First-principles data

| formula | symmetry | case | functional | remark | result | measured |
|---|---|---|---|---|---|---|
| InBr | - | sheet | PET-MAD-S 1.6 (machine-learned potential) | - | lowest optical phonon at the zone centre (negative if imaginary) 22.55 cm⁻¹ | - |
| hexagonal lanthanum oxysulfide | - | under biaxial strain of -1.2% in the (11-20) plane | PET-OMat-S (machine-learned potential) | - | lowest optical phonon at the zone centre (negative if imaginary) 100.0 cm⁻¹ | - |
| Sc2InGa2N5 | R3m | - | PET-OMat-S (machine-learned potential) | - | lowest optical phonon at the zone centre (negative if imaginary) 72.07 cm⁻¹ | - |
| Ga2CS | P3m1, #156 | cell parameters taken from Al2CS | DFT (LDA) | - | lowest optical phonon at the zone centre (negative if imaginary) 99.22 cm⁻¹; mean electronic relative permittivity 8.180; long-wavelength refractive index (mean over directions) 2.860 | - |
| β-silicon nitride | - | under biaxial strain of +2.4% in the (0001) plane | DFT-PBEsol | - | lowest optical phonon at the zone centre (negative if imaginary) 187.1 cm⁻¹; mean electronic relative permittivity 4.388 | unstrained Si3N4 (P63/m): electronic permittivity = 4 |
| cubic tungstic oxide | - | - | WC | - | lowest optical phonon at the zone centre (negative if imaginary) -273.3 cm⁻¹ | - |
| Ga2AlAs3 | Imm2, #44 | under biaxial strain of +3% in the (001) plane | DFT-PBEsol | - | lowest optical phonon at the zone centre (negative if imaginary) 76.85 cm⁻¹ | - |
| zinc-blende HgSe | F-43m | +3% biaxial strain in the (001) plane | MACE-MPA-0 (machine-learned potential) | - | lowest optical phonon at the zone centre (negative if imaginary) 93.60 cm⁻¹ | - |
| SnC2O6 | C2, #5 | - | DFT-PBEsol | - | lowest optical phonon at the zone centre (negative if imaginary) 83.89 cm⁻¹ | - |
| Hg5SSe4 | I-4m2, #119 | - | Stillinger-Weber (force field) | - | lowest optical phonon at the zone centre (negative if imaginary) 35.99 cm⁻¹ | - |
| rhombohedral bismuth triselenide | R-3m, #166 | under biaxial strain of +3% in the (0001) plane | PET-OMat-S+D3(BJ) (machine-learned potential) | - | lowest optical phonon at the zone centre (negative if imaginary) 40.71 cm⁻¹ | - |
| Ga4P2AsSb | R3m, #160 | - | PBEsol+D3(BJ) | - | lowest optical phonon at the zone centre (negative if imaginary) 40.12 cm⁻¹ | - |
| cubic lanthanum aluminum oxide | Pm-3m, #221 | - | PET-MAD-S 1.6 (machine-learned potential) | - | lowest optical phonon at the zone centre (negative if imaginary) 154.1 cm⁻¹ | - |
| Bi2Se2Te | - | 2D slab | CHGNet 0.3.0 (machine-learned potential) | - | lowest optical phonon at the zone centre (negative if imaginary) 11.34 cm⁻¹ | - |
| NiCd4 | Im-3m, #229 | - | DFT-PBEsol | - | lowest optical phonon at the zone centre (negative if imaginary) 15.54 cm⁻¹ | - |
| Ba2OsAlSe6 | Fm-3m | - | MACE-MPA-0 (machine-learned potential) | - | lowest optical phonon at the zone centre (negative if imaginary) -95.66 cm⁻¹ | - |
| MnFe3 | Pm-3m | +1.5% biaxial strain in the (001) plane | DFT-PBEsol | doubtful | lowest optical phonon at the zone centre (negative if imaginary) 142.9 cm⁻¹ | - |
| GeSi7 | Cmm2, #35 | pressure: 4.5 GPa | Tersoff (force field) | - | lowest optical phonon at the zone centre (negative if imaginary) 126.9 cm⁻¹ | - |
| AgIn | P4/mmm, #123 | - | DFT-PBE | - | lowest optical phonon at the zone centre (negative if imaginary) 69.07 cm⁻¹ | - |
| Cu2InScO4 | P-3m1 | - | MACE-MPA-0 (machine-learned potential) | - | lowest optical phonon at the zone centre (negative if imaginary) 36.12 cm⁻¹ | - |
| CaBPF10 | P-62m | - | PET-MAD-S 1.6 (machine-learned potential) | - | lowest optical phonon at the zone centre (negative if imaginary) -53.60 cm⁻¹ | - |
| sulvanite-type copper tantalum sulfide | P-43m, #215 | - | DFT-PBEsol | - | lowest optical phonon at the zone centre (negative if imaginary) 88.40 cm⁻¹; mean electronic relative permittivity 6.474; long-wavelength refractive index (mean over directions) 2.545; birefringence (extraordinary less ordinary index) 0.000 | Cu3TaS4 (P-43m): refractive index = 2.45 (film, at 477 nm, optical interference fringes) |
| CaSrZr2O6 | P4/mmm, #123 | - | rigid-ion Morse (force field) | - | lowest optical phonon at the zone centre (negative if imaginary) -84.71 cm⁻¹ | - |
| CdHgBe2S4 | P3m1, #156 | +1.5% strain along [0001], no Poisson relaxation | DFT-PBEsol | - | lowest optical phonon at the zone centre (negative if imaginary) 26.97 cm⁻¹ | - |